Benchmark for β-Au7Ga2

Volume. Calculations give 17.16 Å³/atom with r2SCAN. Experiment gives 16.75 Å³/atom (diffraction).